Task: estimate the r2SCAN+rVV10 result for Ga1 Se1 Si1 in No. 166 (at T = 600 K).
Answer: a-axis phonon thermal conductivity κph 16 W/(m·K), lattice thermal conductivity along [010] 16 W/(m·K) and lattice thermal conductivity along [001] 1.2 W/(m·K)

Q: What does HSE06 + SOC give for electrons in KH in Fm-3m?
A: The thermoelectric power (TEP) at 300 K with doping of 1e+18 per cubic centimetre is -536 uV/K, the thermoelectric power (TEP) at 300 K with doping of 1e+19 per cubic centimetre is -339 uV/K, the thermoelectric power (TEP) at 300 K with doping of 1e+20 per cubic centimetre is -156 uV/K and the thermoelectric power (TEP) at 300 K with doping of 1e+21 per cubic centimetre is -42 uV/K.

Q: What does DFT (r2SCAN) give for Cu2 In1 La1 O4 in No. 164?
A: The ion-clamped dielectric constant is 5.07, the ε_ionic is 5.87, the refractive index is 2.25, the Δn is 0.176, the reflectance R (hν < Eg) is 0.148 and the electronic polarizability αe is 17.6 Å³ per formula unit.

Measurements on BaNd2PdO5 (P4/mbm) find a volume of 14.88 Å³/atom (diffraction).
Task: estimate the DFT (r2SCAN) result for BaNd2PdO5 in P4/mbm.
Answer: atomic volume 15.0 Å³ per atom

Q: What does r2SCAN+U give for MnPdTeO6 in P-31c?
A: The √⟨u_c²⟩ of O at 298 K is 0.081 Å and the u_rms,⊥c(O, 298 K) is 0.075 Å.

Task: estimate the DFT (r2SCAN) result for Ca2 Ga1 Pt2 in No. 15.
Answer: ħω_p 2.5 eV, root mean square electron velocity on the Fermi surface 0.38 ×10⁶ m/s, N(EF) for both spins 0.35 per eV per atom, electron–phonon coupling constant λ 0.31, electron-phonon coupling parameter for transport 0.29 and phonon energy at 50% of the integrated transport EPC strength λtr 13 meV

Q: What does DFT (r2SCAN) give for Ca2 Ga1 O5 Rh1 in No. 36 (at T = 600 K)?
A: The a-axis lattice thermal conductivity of a single 100 nm grain is 5.6 W/(m·K), the lattice thermal conductivity κL of an individual 100 nm crystallite along the b axis is 1.9 W/(m·K) and the c-axis κph within one 100 nm crystallite is 1.8 W/(m·K).

Q: What does r2SCAN+U give for alpha-calcium chromite (at T = 300 K)?
A: The cutoff frequency for 50% of the phonon heat transport in 100 nm grains is 127 cm⁻¹ and the cutoff frequency for 90% of the phonon heat transport in 100 nm grains is 285 cm⁻¹.

Q: What does r2SCAN + SOC give for n-type carriers in Pd2P2O7 (palladium(II) diphosphate) in No. 15 (remark: The undoped crystal's own electrons and holes change the coefficient by 10 μV/K or more up to 10¹⁸ per cm³ at 900 K, and the second set's often at heavier doping and lower temperature too. Those values hang on the gap, and on giving electrons and holes the same relaxation time. r2SCAN usually makes a gap too narrow. HSE06 gives these bands a gap of 2.85 eV)?
A: The largest ratio of power factor to scattering time at 300 K is 12 ×10¹⁰ W/(m K² s), the largest ratio of power factor to scattering time at 600 K is 24 ×10¹⁰ W/(m K² s) and the largest ratio of power factor to scattering time at 900 K is 28 ×10¹⁰ W/(m K² s).

Task: estimate the DFT (r2SCAN) result for magnesium scandium selenide spinel.
Answer: mean onsite force constant of the magnesium atoms 88 N/m, mean onsite force constant of the scandium atoms 116 N/m and mean onsite force constant of the selenium atoms 106 N/m

Q: What does r2SCAN+U give for Co1 F4 Ni1 in No. 65 (at T = 300 K)?
A: The wavenumber below which vibrational modes carry 50% of the heat current is 99 cm⁻¹ and the wavenumber below which vibrational modes carry 90% of the heat current is 217 cm⁻¹.

Q: What does r2SCAN + SOC give for Na3As-type trirubidium antimonide (remark: The undoped crystal's own electrons and holes change the coefficient by 10 μV/K or more up to 10¹⁹ per cm³ at 600 K and up to 10²⁰ at 900 K, and the second set's often at heavier doping and lower temperature too. Those values, of which some even have their sign reversed, hang on the gap, and on giving electrons and holes the same relaxation time. r2SCAN usually makes a gap too narrow. HSE06 gives these bands a gap of 0.59 eV)?
A: The undoped Seebeck coefficient at 300 K in the density-of-states scattering model is -640 uV/K, the undoped Seebeck coefficient at 600 K in the density-of-states scattering model is -274 uV/K and the undoped Seebeck coefficient at 900 K in the density-of-states scattering model is -171 uV/K.

Q: What does HSE06 + SOC give for positive charge carriers (holes) in Ca1 F12 Sb2 in No. 2 (remark: The holes are so heavy that they may hop rather than move in bands, which the calculation assumes)?
A: The largest ratio of power factor to scattering time at 300 K is 4.2 ×10¹⁰ W/(m K² s), the largest ratio of power factor to scattering time at 600 K is 3.8 ×10¹⁰ W/(m K² s) and the largest ratio of power factor to scattering time at 900 K is 3.6 ×10¹⁰ W/(m K² s).

Task: estimate the HSE06 + SOC result for Ga1 Te3 Y1 in No. 40.
Answer: Seebeck coefficient along a at zero doping and T = 600 K -85 uV/K, Seebeck coefficient along a at zero doping and T = 900 K -82 uV/K, intrinsic Sbb(600 K) -429 uV/K, intrinsic Sbb(900 K) -321 uV/K, Seebeck tensor component Scc at 600 K without doping -134 uV/K and Seebeck tensor component Scc at 900 K without doping -167 uV/K

Q: What does DFT (r2SCAN) give for Rb2Au3 in Immm?
A: The ħω_p is 4.0 eV, the root mean square electron velocity on the Fermi surface is 0.97 ×10⁶ m/s, the logarithmic average phonon frequency ω_log is 6.1 meV, the root-mean-square phonon energy ħω_2 weighted by electron–phonon coupling is 7.2 meV, the λ⟨ω²⟩ is 14 meV² and the energy below which phonons contribute 50% of the EPC constant λ is 6.3 meV.

Task: estimate the r2SCAN and r2SCAN+rVV10 result for K2Se3 (dipotassium triselenide) in No. 36.
Answer: refractive index for light polarized along the a axis 2.796, nb 1.879 and nc 2.438